C13H17BO3 (space group P-1)
functional: r²SCAN+rVV10
electron occupation of the 2p subshell per carbon atom: 2.9
centroid of the occupied C 2p PDOS (E_VBM = 0): -4.36 eV
electron occupation of the 1s subshell per hydrogen atom: 0.7
centroid of the occupied H 1s PDOS (E_VBM = 0): -4.86 eV
electron occupation of the 2p subshell per boron atom: 1.3
centroid of the occupied B 2p PDOS (E_VBM = 0): -4.47 eV

AuInSe2 (gold indium selenide) (space group P-1)
functional: r²SCAN+rVV10
second-order elastic constant C44: 10.8 GPa
second-order elastic constant C55: 2.4 GPa
second-order elastic constant C66: 14.1 GPa
second-order elastic constant C14: -3.4 GPa
second-order elastic constant C15: -0.6 GPa
second-order elastic constant C16: -2.5 GPa

Cs2CeSe2I2 (space group I4/mmm)
functional: r²SCAN+rVV10 shifted to the HSE06 gap
refractive index extrapolated to infinite wavelength: 2.35
high-frequency dielectric constant: 5.52
n at 589 nm: 3.28
double refraction at long wavelengths: 0.457
589 nm birefringence: 0.772
energy at which direct absorption first reaches 1 per micrometre: 1.09 eV

berlinite (AlPO4) (space group P3121)
functional: r2SCAN
electron effective mass m*: 0.52 m_0

LaMg4Zn2 intermetallic (space group P42/mnm)
functional: r2SCAN
interband imaginary permittivity ε″ at 3 eV: 9.8
interband imaginary permittivity ε″ at 5 eV: 3.8

PdCrPaO6 (space group P-31c)
functional: HSE06
computed VBM–CBM gap: 2.3 eV

VPS4 (space group C2/m)
functional: r²SCAN+rVV10
electron effective mass m*: 7.30 m_0

Ag2AsCl5 (space group P1)
functional: r²SCAN+rVV10
electron effective mass m*: 1.20 m_0

Ga2S3 (gallium sulfide) (space group C2/m)
functional: r²SCAN+rVV10
computed minimum direct band gap: 1.82 eV
measured: Ga2S3 (monoclinic, Cc): band gap 3.05 eV (single crystal, 300 K, thermoreflectance)

SrCr6S8 (space group R-3)
functional: r2SCAN
log-log slope of magnetic moment versus volume: 0.49
bulk modulus: 54.3 GPa

C14H13BrN2O2S (space group P-1)
functional: r²SCAN+rVV10
absolute value of the nuclear quadrupole coupling constant of bromine: 546 MHz
highest ν_NQR(Br): 273 MHz

Mg2SnI6 (magnesium tin iodide) (space group C2/m)
functional: r²SCAN+rVV10
electron effective mass m*: 0.79 m_0